DFT results

YInScAlN4 [Cm], (010) surface, 5.3 Å film by GGA-PBE → surface energy 1.22 J/m2
monoclinic GaInO3(001) surface [C2/m], 17.7 Å film by rev-vdW-DF2 (remark: doubtful: it includes the strain energy of another functional's geometry) → surface energy 1.56 J/m2
monoclinic Sn2SiGeS4Se4 [C2] by PBEsol+D3(BJ) (remark: doubtful: it includes the strain energy of another functional's geometry) → formation energy -0.39 eV/atom
tetragonal ZrHf5N8 [I-4] by GGA-PBEsol → mean electron effective mass 0.56 m_e
orthorhombic NaAs [P2_12_12_1] by GGA-PBEsol → lattice constant a 5.921 Å, lattice constant b 6.188 Å, lattice constant c 10.47 Å, density 3.391 g/cm³, mean distance to the nearest neighbour 2.706 Å, shortest distance between two atoms 2.464 Å
cubic C(111) surface [Fd-3m], 8.2 Å film, hydrogen-capped by HSE → calculated band gap 3.54 eV; vs experiment: bulk C (diamond, Fd-3m): band gap 5.5 eV
trigonal Bi2Cs3Br9 by MACE-MPA-0 (machine-learned potential) → volume 42.1 Å³/atom; vs experiment: volume 38.79 Å³/atom (diffraction)
MoReS2Te2 [Imm2], As substituting for S (next to 2 Mo and 1 Re), 1 in 8 by vdW-DF2 → density of states within about 0.4 eV of the Fermi level 0.465 states/eV per atom
B1 CsCl(001) surface, 13.8 Å film by HSE06@PBE → ionization energy 6.79 eV; vs experiment: CsCl (Pm-3m): ionisation energy 7.71 eV (photoelectric threshold)
Mg2Li3, (110)-oriented film, about 9 Å thick, with Sc for the outermost Li by GGA-PBEsol → work function 3.33 eV
tetragonal Li2ClF(110) surface [P4/mmm], 9.5 Å film by GGA-PBEsol (remark: doubtful: it includes the strain energy of another functional's geometry) → surface energy -0.07 J/m2
rhombohedral Cu6AgKO4 [R-3m] by GGA-PBEsol (remark: doubtful) → hole mass (harmonic mean over directions) 0.768 m_e
rhombohedral AlAgAu(11-20) surface [R3m], 7.4 Å film by GGA-PBE → work function 4.43 eV
L12-ordered Fe3Pt(111) surface, 6.5 Å film by GGA-PBEsol (remark: doubtful: it includes the strain energy of another functional's geometry) → surface energy 2.49 J/m2
orthorhombic Ga5NP3As(100) surface [Imm2], 7.5 Å film by optB88-vdW (remark: doubtful: it includes the strain energy of another functional's geometry) → surface energy 0.83 J/m2
LiLaTiO4 [P4/nmm], (100) surface, 3.8 Å film by HSE06+D3(BJ)-ATM → calculated band gap 4.96 eV
hexagonal WN [P6_3/mmc] by GGA-PBEsol → volume 9.9 Å³/atom; vs experiment: WN (P-6m2): volume 10.23 Å³/atom (diffraction)
half-Heusler SnNiTi(110) surface [F-43m], 4.1 Å film by GGA-PBE → electron affinity 3.96 eV
cubic BSb(110) surface [F-43m], 7.5 Å film by GGA-PBEsol (remark: doubtful: it includes the strain energy of another functional's geometry) → surface energy 1.36 J/m2
orthorhombic NbTaInLiN4 [F222] by GGA-PBE → density of states within about 0.4 eV of the Fermi level 0.295 states/eV per atom
rhombohedral Ti2NiCoO6 [R3] by HSE (remark: not the ground state) → calculated band gap 3.35 eV
monoclinic AlCuNi(010) surface [Cm], 8.2 Å film by GGA-PBE → surface energy 1.67 J/m2
Ga2Al4Te3Se3, substitutional Pb on the Ga site (Pb(Ga)) (next to 1 Al and 3 Se) in a sheet, 25% Pb by HSE (remark: doubtful) → net spin moment of the cell 1 μB
monoclinic Ga5As4Sb [Cm], neutral As vacancy defect (v(As)) (site 2 of 4), 30-atom cell, from the pure elements by DFT-LDA (remark: doubtful: it includes the strain energy of another functional's geometry) → formation energy 3.21 eV